YNiBi2 (No. 129) was studied in DFT-r2SCAN, where its perceptual lightness L* equals 78, its a* equals -8, its CIELAB b* equals 5 and its CIE 1976 a,b chroma equals 9. Within r2SCAN+rVV10, Ca4Te3S (No. 13) is found to have an n-type DOS effective mass of 0.89 m_0, an effective conduction band density of states (300 K) of 2.1e+19 cm⁻³, a splitting between the lowest and second-lowest conduction bands of 0.00 eV, a valence-band hole effective mass of 0.56 m_0, a hole density-of-states effective mass of 0.58 m_0 and an effective density of states in the valence band at 300 K of 1.1e+19 cm⁻³. Within r2SCAN+rVV10, C16H14Br2S2 (No. 1) is found to have an n-type DOS effective mass of 3.6 m_0, an effective conduction band density of states (300 K) of 1.7e+20 cm⁻³, a splitting between the lowest and second-lowest conduction bands of 0.03 eV, a valence-band hole effective mass of 3.7 m_0, a hole density-of-states effective mass of 5.8 m_0 and an effective density of states in the valence band at 300 K of 3.5e+20 cm⁻³. Ca5AgGa4 (No. 123) was studied in DFT-r2SCAN, where its ωp equals 5.73 eV, its r.m.s. Fermi speed equals 8.26 ×10⁵ m/s, its bulk resistivity × electron mean free path equals 12.9 ×10⁻¹⁶ Ω m², its minimum plasma frequency equals 5.06 eV, its highest plasma frequency ωp in any direction equals 6.03 eV and its electrical resistivity times electron mean free path (ρ·λ) for transport along the best axis equals 11.6 ×10⁻¹⁶ Ω m². La3Ir2Zn3 (No. 63) was studied in DFT-r2SCAN, where its D(EF) with spin-orbit interaction equals 0.69 per eV per atom and its spin-orbit-corrected cohesive energy E_coh equals 4.17 eV/atom. Within DFT-r2SCAN, Sr4Zn2GaSi5 (P-6m2) is found to have an imaginary part of the dielectric constant due to interband transitions at 3 eV of 17 and an imaginary part of the dielectric constant due to interband transitions at 5 eV of 6.7. BaLaFe2O6 (No. 123) was studied in DFT-HSE06, where its magnitude of the largest Fe magnetic moment within atomic spheres equals 3.79 μB and its magnitude of the largest O magnetic moment within atomic spheres equals 0.12 μB. Within DFT-r2SCAN, La6Cu2C (No. 14) is found to have a mean Bader effective charge QB of La of 0.92 e, a mean Bader effective charge QB of Cu of -1.70 e and a mean Bader effective charge QB of C of -1.96 e. Ca4Sn3GeN8 (No. 166) was studied in r2SCAN shifted to the HSE06 gap, where its refractive index perpendicular to the c axis at 589 nm equals 2.66 and its n (E ∥ c, λ = 589 nm) equals 2.55. Tl2BiScTe4 (No. 10) was studied in r2SCAN+rVV10, where its valence-band separation Ev1 − Ev2 equals 1.09 eV. Within DFT-r2SCAN, CaAu2InGa (P4/nmm) is found to have an ωp of 5.40 eV, a r.m.s. Fermi speed of 7.94 ×10⁵ m/s, a bulk resistivity × electron mean free path of 13.9 ×10⁻¹⁶ Ω m², a minimum plasma frequency of 2.80 eV, a highest plasma frequency ωp in any direction of 6.31 eV and an electrical resistivity times electron mean free path (ρ·λ) for transport along the best axis of 10.2 ×10⁻¹⁶ Ω m². Within r2SCAN+rVV10, C8H8EuNO9 (No. 2) is found to have a magnetic moment per atom of 0.22 μB per atom. Sr2Ni5Ge4 (C2/m) was studied in DFT-r2SCAN, where its ωp equals 3.12 eV, its r.m.s. Fermi speed equals 3.66 ×10⁵ m/s, its bulk resistivity × electron mean free path equals 20.3 ×10⁻¹⁶ Ω m², its minimum plasma frequency equals 1.93 eV, its highest plasma frequency ωp in any direction equals 4.15 eV and its electrical resistivity times electron mean free path (ρ·λ) for transport along the best axis equals 12.0 ×10⁻¹⁶ Ω m². TlZnPdF6 (Imma) was studied in DFT-r2SCAN, where its n-type DOS effective mass equals 11 m_0, its effective conduction band density of states (300 K) equals 9.4e+20 cm⁻³, its ΔE to next CB (same spin) equals 0.39 eV, its valence-band hole effective mass equals 3.0 m_0, its hole density-of-states effective mass equals 8.4 m_0 and its effective density of states in the valence band at 300 K equals 6.1e+20 cm⁻³. Ce5Zr2O12 (No. 12) was studied in r2SCAN+U, where its cerium 5d occupation number per atom equals 1.2, its band center ε_5d − EF of occupied Ce states equals -4.45 eV, its cerium 4f occupation number per atom equals 1.1, its band center ε_4f − EF of occupied Ce states equals -0.75 eV, its zirconium 4d occupation number per atom equals 1.8 and its band center ε_4d − EF of occupied Zr states equals -5.33 eV. Within r2SCAN+rVV10, Sr4PBr5 (C2/m) is found to have an energy above the convex hull of 19 meV atom⁻¹, a cohesive energy (E_coh) of 4.04 eV/atom and a theoretical density of 3.73 g/cm3. Ca3Pd6Bi5 (No. 71) was studied in DFT-r2SCAN, where its reflectivity at 450 nm equals 44 %, its reflectivity at 550 nm equals 43 %, its reflectivity at 633 nm equals 54 % and its reflectivity at 650 nm equals 56 %. Within DFT-r2SCAN, Lu2Ru3Si5 (P4/mnc) is found to have an optical dielectric constant (real part, 633 nm) of 14 and an optical dielectric constant (imaginary part, 633 nm) of 18. Sb2OSe2 (No. 12) was studied in r2SCAN+rVV10 shifted to the HSE06 gap, where its principal refractive index at 589 nm (15° from a) equals 3.54, its principal index of refraction at λ = 589 nm with vibration direction 29° from c equals 3.97 and its refractive index nb at 589 nm equals 4.11. Within DFT-r2SCAN, CuRu3O12 (R3c) is found to have a local magnetic moment on Cu of -0.18 μB and a local magnetic moment on Ru of 0.15 μB. Within DFT-r2SCAN, Mg2Au3Zn (P4/mmm) is found to have a gold 5d occupation number per atom of 9.8, a band center ε_5d − EF of occupied Au states of -5.09 eV, a zinc 3d occupation number per atom of 10 and a band center ε_3d − EF of occupied Zn states of -7.89 eV. Within r2SCAN+U+rVV10, KTl2TiCl6 (No. 2) is found to have a magnitude of the spin contribution to the titanium magnetic moment in the presence of SOC of 0.83 μB and a net spin magnetic moment including spin–orbit interaction of 1.00 μB per formula unit. The 99Ru Mössbauer spectrum of RuIrBi6 (C2/m) was studied in r2SCAN+rVV10, where its isomer shift at Ru nuclei with respect to a metallic Ru absorber equals -0.59 mm/s, its quadrupole coupling eQV_zz at the Ru site equals 0.19 mm/s, its EFG tensor eigenvalue Vzz for Ru equals 2.41 ×10²¹ V/m² and its Ru quadrupolar asymmetry parameter ηQ equals 0.29. Within DFT-r2SCAN, Ni7Sb3 (No. 12) is found to have a 400–700 nm absorption cross section per volume of a sphere in water in the small-particle limit of 19 μm²/μm³ and a 700–1350 nm absorption cross section per volume of a sphere in water in the small-particle limit of 4.7 μm²/μm³. Within r2SCAN+rVV10, Ba3Nb2S9 (No. 14) is found to have a mean Bader effective charge QB of Ba of 1.53 e, a mean Bader effective charge QB of Nb of 1.97 e and a mean Bader effective charge QB of S of -0.95 e. Within r2SCAN+rVV10, Si2As2O7 (P-1) is found to have a hole eff. mass (4° from a) of 3.3 m_0, a mh* (15° from b*) of 15 m_0 and a hole effective mass at 15° from the normal to the ab plane of 29 m_0. Ti3RuSe6 (No. 148) was studied in DFT-r2SCAN, where its titanium 3d occupation number per atom equals 2.8, its band center ε_3d − EF of occupied Ti states equals -2.84 eV, its ruthenium 4d occupation number per atom equals 7.2, its band center ε_4d − EF of occupied Ru states equals -2.53 eV, its selenium 4p occupation number per atom equals 4.5 and its band center ε_4p − EF of occupied Se states equals -3.93 eV. TlBa2NpO6 (No. 12) was studied in DFT-r2SCAN, where its mean atomic volume equals 18.4 Å³/atom. MgGaON (No. 29) was studied in DFT-r2SCAN, where its B/G equals 2.09, its compressional wave velocity equals 7.57 km s⁻¹, its transverse sound velocity equals 4.10 km s⁻¹, its vm equals 4.57 km s⁻¹, its T_Debye equals 599 K and its minimum lattice thermal conductivity κ_min equals 1.7 W m-1 K-1. C18H30O2 (P-1) was studied in r2SCAN+rVV10, where its 45 component of the elastic stiffness tensor in Voigt notation equals -1.3 GPa, its 46 component of the elastic stiffness tensor in Voigt notation equals -0.5 GPa and its 56 component of the elastic stiffness tensor in Voigt notation equals 1.0 GPa. Mo2Be3B2 (C2/m) was studied in DFT-r2SCAN, where its reflectivity at 450 nm equals 46 %, its reflectivity at 550 nm equals 51 %, its reflectivity at 633 nm equals 53 % and its reflectivity at 650 nm equals 53 %. Experimentally, CoCr2O4 (Fd-3m) has a bulk modulus of 209 GPa (powder, synchrotron XRD in diamond anvil cell). Within r2SCAN+U, cobalt(II) chromite spinel is found to have a bulk modulus B of 198 GPa.